First-principles data

We ran r2SCAN on Ruddlesden–Popper Sr3Ti2O7 (space group I4/mmm) (-0.8% biaxial strain in the (001) plane) (remark: without LO-TO splitting) and found that its top zone-centre optical mode is 680 cm-1.
We ran PBEsol on KLuIn2Br6 (space group R3) (remark: without LO-TO splitting) and found that its top zone-centre optical mode is 162 cm-1.
We ran PBEsol+SOC on SnSi3 (space group P-4m2) (at 0.5 GPa) (remark: without LO-TO splitting) and found that its top zone-centre optical mode is 457 cm-1.
When Ba4AsP (space group P4/mmm) is calculated with HSE06 (remark: without LO-TO splitting), the top zone-centre optical mode is 195 cm-1.
We ran PET-OMat-S (machine-learned potential) on TaNi2Si2 (space group I4/mmm) (remark: without LO-TO splitting) and found that its top zone-centre optical mode is 544 cm-1.
When BaAlF6 (space group Fm-3m) is calculated with PBEsol (remark: without LO-TO splitting), the top zone-centre optical mode is 568 cm-1.
When Hf4NiZn (space group Cmmm) is calculated with r2SCAN (remark: without LO-TO splitting), the top zone-centre optical mode is 184 cm-1.
When AgNCO (space group P21/m) (-4.5% uniaxial strain along [100]) is calculated with rVV10 (remark: without LO-TO splitting), the top zone-centre optical mode is 2162 cm-1. When unstrained AgNCO (P21/m) is measured, the highest zone-centre phonon is 2152 cm⁻¹ (powder, FT-IR absorption).
When K2ZnGeCl6 (space group R3) (-1.5% isotropic strain within the (10-10) plane) is calculated with HSE06 (remark: without LO-TO splitting), the top zone-centre optical mode is 347 cm-1.
When SrAu2Cd (space group R-3m) is calculated with HSE06 (remark: without LO-TO splitting), the top zone-centre optical mode is 139 cm-1.
We ran PBEsol on MgAl2Se4 (space group I-42m) (remark: without LO-TO splitting) and found that its top zone-centre optical mode is 412 cm-1.
We ran PBEsol on CaHg4S3Te2 (space group R3m) (remark: without LO-TO splitting) and found that its top zone-centre optical mode is 273 cm-1.